compound & space group & case & theory & remark & result & experiment \\
\hline
ordered NaIn$_{0.5}$Ga$_{0.5}$H$_2$ & Amm2, #38 & - & DFT-PBEsol & doubtful: two programs disagree under PBEsol & mean electronic relative permittivity 7.432; long-wavelength refractive index (mean over directions) 2.726 & - \\
B7N5As2 & I-4m2 & - & DFT-PBEsol & - & formation energy -0.42 eV/atom & - \\
Ba3B2Ti3O12 & P-62m & - & DFT-PBEsol & - & mean electronic relative permittivity 5.058; long-wavelength refractive index (mean over directions) 2.249; birefringence (extraordinary less ordinary index) 0.187 & - \\
Hf-Mo-Sn compound HfMoSn & I4/mmm, #139 & - & rev-vdW-DF2 & - & calculated band gap 0.00 eV & - \\
chalcopyrite GaAs$_{0.5}$Sb$_{0.5}$ & - & - & DFT-HSE06 & - & formation energy -0.34 eV/atom & - \\
calcium tin oxide (CaSnO$_3$) & R-3, #148 & - & DFT (LDA) & - & volume 13.0 Å³/atom & volume = 13.29 Å³/atom (diffraction) \\
Cr2SiMoC4 & P3m1 & on the lattice of Ti2SiMoC4 & DFT-HSE06 & - & density of states within about 0.2 eV of the Fermi level 0.175 states/eV per atom; spin polarisation near the Fermi level 62.05 %; largest spin moment on one atom 2.563 μB & - \\
SnC$_7$Si$_4$ & P1, #1 & - & GFN1-xTB (tight binding) & - & bulk modulus 117 GPa & - \\
silver ruthenium bromide (Ag$_2$RuBr$_6$) & Fm-3m, #225 & - & DFT-r2SCAN & not the ground state; without LO-TO splitting & highest zone-center phonon 258 cm-1 & - \\
magnesium scandium oxide (MgSc$_2$O$_4$) & Fd-3m, #227 & - & DFT-HSE06 & - & calculated smallest direct gap 5.726 eV & - \\
Mo6PtCu & Pm-3 & - & DFT (LDA) & - & density of states within about 0.2 eV of the Fermi level 0.793 states/eV per atom & - \\
rubidium gold copper selenide (Rb$_2$AuCuSe$_2$) & C2/m, #12 & +2% strain along the [100] axis, no transverse cell relaxation & DFT-PBEsol & - & static dielectric constant 8.8 & - \\